Simulation summary

1. orthorhombic RbO (Immm, #71): PBEsol cell length a 4.166 Å, b-axis length 5.931 Å, c 7.021 Å, density ρ 3.885 g/cm³, mean NN distance 2.148 Å, mean interatomic distance between rubidium and its 6 nearest neighbouring atoms 2.815 Å; vs observed: a = 4.201 Å (experimental cell quoted from Crystal Structures 1, on the paper's own axes), density = 3.65 g/cm³ (orthorhombic)
2. MoTe2, sheet, two layers, parallel, Te over a hollow: rev-vdW-DF2 interlayer binding energy of the bilayer 0.336 J/m^2
3. trigonal WMoS2Te2 (P3m1, #156): LDA conduction-band effective mass 0.53 m₀
4. monoclinic HfTiC2 (C2/m, #12): WC formation energy -0.98 eV atom⁻¹
5. tetragonal SrBaHfZrO6 (P4/mmm, #123), 2 + 2 superlattice: WC (remark: doubtful: it includes the strain energy of another functional's geometry) formation energy -3.52 eV atom⁻¹
6. In2SeS, sheet: PBE+D3(BJ) (remark: doubtful) ionisation energy 6.29 eV
7. matlockite-type BaFI (P4/nmm): r2SCAN one-third of the trace of the high-frequency dielectric tensor 3.467, directionally averaged long-wavelength refractive index 1.862, birefringence n_∥ − n_⊥ relative to the optic axis -0.042
8. hexagonal GeSi2C3 (P6_3mc, #186): GFN1-xTB (tight binding) conduction-band effective mass 0.62 m₀
9. trigonal CdNiO2 (P3m1, #156): LDA DOS near E_F (about ±0.4 eV) 0.613 states/eV per atom, spin polarisation near the Fermi level -60.95 %, largest local magnetic moment (spin contribution) 1.325 μ_B
10. zircon-type BNbO4: PBEsol formation energy -2.70 eV atom⁻¹
11. HfTiN (Cmmm), 1 + 1 superlattice: LAK DOS near E_F (about ±0.4 eV) 0.427 states/eV per atom
12. tetragonal Fe4CoCuNi2 (P4/mmm, #123), 2 + 2 superlattice: PBE total magnetic moment per atom 1.66 Bohr magnetons per atom